compound  space group  method  atomic volume [Å3/atom]  measured
Fe2CoPt3  Cmmm  SevenNet-0 (machine-learned potential)  13  -
In2O7Si2  No. 12  MACE-MPA-0 (machine-learned potential)  12  volume = 11.89 Å³/atom (300 K, diffraction)
MgS  Cm  r2SCAN meta-GGA  23  MgS (Fm-3m): volume = 17.61 Å³/atom (diffraction)
Mo8Ta  No. 139  SevenNet-0 (machine-learned potential)  16  -